Dy4FeGa12 (Im-3m): calculated and measured properties

### Volume
| source | value | notes |
|---|---|---|
| r2SCAN meta-GGA | 18.23 Å³/atom | calculated |
| lab | 18.29 Å³/atom | 298 K, diffraction |